Computed values

## tetragonal NbIrCo2 (space group P4/mmm, No. 123)
r2SCAN results
remark: without LO-TO splitting
top optical phonon: 241 cm⁻¹

## trigonal WSSe (space group P-3m1, No. 164), +1.5% uniaxial strain along [11-20], other dimensions held
optB88-vdW results
remark: without LO-TO splitting
top optical phonon: 408 cm⁻¹
expt.: WSSe (Janus 2H-type monolayer, P3m1): highest zone-centre phonon = 420 cm⁻¹ (monolayer, 298 K, Raman)

## B2 ScAl, -2.4% biaxial strain in the (001) plane
LDA results
remark: doubtful: differences from other cells or methods may come from unequal k-meshes, smearings or other settings; without LO-TO splitting
top optical phonon: 300 cm⁻¹

## tetragonal K2PdCl4 (space group P4/mmm, No. 123), +1.5% biaxial strain in the (001) plane, other dimensions held
rev-vdW-DF2 results
remark: without LO-TO splitting
top optical phonon: 317 cm⁻¹
expt.: unstrained K2PdCl4 (P4/mmm): highest zone-centre phonon = 336 cm⁻¹ (vibrational spectroscopy)

## hexagonal AlBNSb (space group P-6m2, No. 187)
PBE+D3(BJ) results
remark: without LO-TO splitting
top optical phonon: 937 cm⁻¹

## trigonal Hf2TiC3 (space group P-3m1, No. 164)
SevenNet-l3i5 (machine-learned potential) results
remark: without LO-TO splitting
top optical phonon: 638 cm⁻¹

## MgGa2GeN4 (space group I-4), +3% biaxial strain in the (110) plane, other dimensions held
PBEsol results
remark: without LO-TO splitting
top optical phonon: 646 cm⁻¹

## cubic ordered HgSe0.25Te0.75 (space group P-43m, No. 215)
r2SCAN results
remark: without LO-TO splitting
top optical phonon: 145 cm⁻¹

## Na3As-type Na3Sb, -0.8% biaxial strain in the (0001) plane
PBEsol results
remark: without LO-TO splitting
top optical phonon: 198 cm⁻¹

## hexagonal LiFeN (space group P63mc, No. 186), +1.5% uniaxial strain along [0001], other dimensions held
MACE-MPA-0 (machine-learned potential) results
remark: doubtful: it relaxed to a cell whose proportions differ from the given one's by over 8%; without LO-TO splitting
top optical phonon: 431 cm⁻¹

## SiGe (space group P-6m2), -0.5% biaxial strain in the (10-10) plane
Tersoff (force field) results
remark: without LO-TO splitting
top optical phonon: 509 cm⁻¹
expt.: Si0.5Ge0.5 (diamond-type random alloy, Fd-3m): highest zone-centre phonon = 490 cm⁻¹ (film, 300 K, Raman scattering)

## orthorhombic AgCuHgI4 (space group P222, No. 16), +1.6% biaxial strain in the (100) plane
PBE results
remark: without LO-TO splitting
top optical phonon: 130 cm⁻¹

## hexagonal YSeH (space group P-6m2, No. 187), +2.4% uniaxial strain along [11-20], other dimensions held
PBEsol results
remark: without LO-TO splitting
top optical phonon: 1090 cm⁻¹

## orthorhombic Ga2In3AlN6 (space group Amm2, No. 38)
PET-MAD-S 1.6 (machine-learned potential) results
remark: without LO-TO splitting
top optical phonon: 635 cm⁻¹

## rhombohedral SrGeO3 (space group R32, No. 155), at 5 GPa
rigid-ion Morse (force field) results
remark: without LO-TO splitting
top optical phonon: 903 cm⁻¹

## SnSiC2 (space group P-4m2), +0.8% biaxial strain in the (001) plane
PBE results
remark: without LO-TO splitting
top optical phonon: 678 cm⁻¹

## rhombohedral CdSnO3 (space group R32, No. 155)
SevenNet-l3i5 (machine-learned potential) results
remark: without LO-TO splitting
top optical phonon: 599 cm⁻¹

## PbO, ultrathin sheet
PBEsol results
remark: without LO-TO splitting
top optical phonon: 480 cm⁻¹

## spinel Y2CdS4, at 0.5 GPa
r2SCAN+D3(BJ)-ATM results
remark: without LO-TO splitting
top optical phonon: 344 cm⁻¹

## tetragonal LaScGe (space group I4/mmm, No. 139)
PBEsol results
remark: without LO-TO splitting
top optical phonon: 243 cm⁻¹

## tetragonal AgAl3 (space group P4/mmm, No. 123)
PET-OMat-S (machine-learned potential) results
remark: without LO-TO splitting
top optical phonon: 294 cm⁻¹

## cubic Li3Bi (space group Fm-3m)
PBEsol results
remark: without LO-TO splitting
top optical phonon: 323 cm⁻¹

## orthorhombic HfPN3 (space group Amm2, No. 38)
vdW-DF-cx results
remark: without LO-TO splitting
top optical phonon: 1088 cm⁻¹

## rutile TiO2
PBEsol results
remark: without LO-TO splitting
top optical phonon: 797 cm⁻¹
expt.: highest zone-centre phonon = 826 cm⁻¹ (rutile, B2g, highest Raman-active mode)

## ZrTa3Si2 (space group Pmc21)
PET-MAD-S 1.6 (machine-learned potential) results
remark: without LO-TO splitting
top optical phonon: 382 cm⁻¹

## trigonal ordered Ga0.5Al0.5N (space group P3m1, No. 156)
LDA results
remark: without LO-TO splitting
top optical phonon: 716 cm⁻¹

## HfZrN2 (space group P4/mmm), +1% uniaxial strain along [100]
SevenNet-0 (machine-learned potential) results
remark: without LO-TO splitting
top optical phonon: 374 cm⁻¹

## BaCaRu2O6 (space group P4/mmm)
MACE-MPA-0 (machine-learned potential) results
remark: without LO-TO splitting
top optical phonon: 688 cm⁻¹

## cubic ordered Mg0.75Zn0.25O (space group Pm-3m, No. 221)
rigid-ion Morse (force field) results
remark: without LO-TO splitting
top optical phonon: 654 cm⁻¹

## CoPdFe (space group P-3m1)
MACE-MPA-0 (machine-learned potential) results
remark: without LO-TO splitting
top optical phonon: 227 cm⁻¹

## hexagonal LiH (space group P63/mmc, No. 194)
PBEsol results
remark: without LO-TO splitting
top optical phonon: 1009 cm⁻¹
expt.: LiH (Fm-3m): highest zone-centre phonon = 590.4 cm⁻¹ (zone-centre TO phonon)

## tetragonal TaWC2 (space group P4/mmm, No. 123), +2.4% biaxial strain in the (001) plane, other dimensions held
SevenNet-l3i5 (machine-learned potential) results
remark: without LO-TO splitting
top optical phonon: 405 cm⁻¹